Computed values

BaRh2Cu in R-3m by HSE06 => calculated band gap 0.00 eV
ordered Mg0.5Cd0.25Zn0.25O in Amm2 by HSE06 => calculated smallest direct gap 2.851 eV
SrZn2P in I-4m2, same cell size and shape as SrAu2P by HSE06 => density of states within about 0.2 eV of the Fermi level 0.302 states/eV per atom, mean Fermi velocity 6.546 10⁵ m/s
half-Heusler MgPtSb in F-43m, +1% biaxial strain in the (110) plane by WC => calculated band gap 0.00 eV
ZrV in P4/nmm by HSE03 => calculated band gap 0.00 eV
Hg2ZnSe2Te in I-4m2 by Stillinger-Weber (force field) => bulk modulus 51 GPa
ZnLaPtAu in R3m by vdW-DF-C09 => density of states within about 0.2 eV of the Fermi level 0.447 states/eV per atom, mean Fermi velocity 6.178 10⁵ m/s
TiV2C in Cmcm by HISS+SOC => calculated band gap 0.00 eV
TlNbO4 in P2/c by vdW-DF2 => elastic Debye temperature 328.3 K
CsErS2 in R-3m, ε_biax = -2.4% in the (0001) plane by r2SCAN => largest spin moment on one atom 2.802 μB
TiNb2AlC2 in P3m1 by HSEsol => density of states within about 0.4 eV of the Fermi level 0.281 states/eV per atom
Al3PAs2 in P3m1, pressure: 6 GPa by PBEsol (remark: without LO-TO splitting) => highest zone-center phonon 461 cm-1
ordered MgS0.5Se0.5 in R-3m, ε_biax = +0.5% in the (0001) plane by GW (G₀W₀@PBE) => calculated smallest direct gap 4.058 eV
TiCrN in P4/nmm by r2SCAN+rVV10 => density of states within about 0.2 eV of the Fermi level 0.545 states/eV per atom
2H-tantalum disulfide in P63/mmc, +3% [11-20] uniaxial strain, lateral dimensions fixed by rVV10 (remark: without LO-TO splitting) => highest zone-center phonon 379 cm-1 [experimental value: unstrained TaS2 (2H, P63/mmc): highest zone-centre phonon = 400 cm⁻¹ (Raman spectroscopy)]
SrAg2Se2 in P-3m1 by HSE06 (remark: without LO-TO splitting) => highest zone-center phonon 160 cm-1
Tl2ZrF6 in P-3m1, pressure: 7.5 GPa by PBEsol => static dielectric constant 16.4
Ga3AlSb2PN in Pm by PBEsol => density of states within about 0.4 eV of the Fermi level 0.132 states/eV per atom, shear modulus (Hill average) 36.77 GPa, Young's modulus (Hill average) 94.28 GPa, highest zone-centre vibration of the computed cell 498.9 cm⁻¹, energy of mixing from Ga3AlSb3N and Ga3AlP3N in the Pmm2 structure 6.985 meV/atom, Poisson's ratio (Hill average) 0.282
HfNiSi4 in C2/m by r2SCAN => lattice constant a 6.385 Å, lattice constant b 3.688 Å, lattice constant c 8.123 Å, density 6.291 g/cm³, mean distance to the nearest neighbour 2.369 Å, mean distance from Hf to its 8 nearest neighbours 2.743 Å
GdYIr3Ga in R3m by r2SCAN => density of states within about 0.4 eV of the Fermi level 0.573 states/eV per atom, spin polarisation near the Fermi level 4.00 %, largest spin moment on one atom 7.104 μB, energy of mixing from Y2Ir3Ga and Gd2Ir3Ga in the R-3m structure 2.391 meV/atom
Lu2B3C in Imm2 by r2SCAN (remark: without LO-TO splitting) => highest zone-center phonon 842 cm-1
GaAl2N3 in I4/mmm by HSE06 => calculated smallest direct gap 5.027 eV [experimental value: GaAl2N3 (alloy, P63mc): band gap = 4.87 eV (film, optical transmittance and reflectance)]
HfSnS4 in P3m1, +4.5% [1-100] uniaxial strain, lateral dimensions fixed by SCAN0 => calculated band gap 2.81 eV
Mg2LaTaSe6 in R-3 by GAM => formation energy -0.69 eV/atom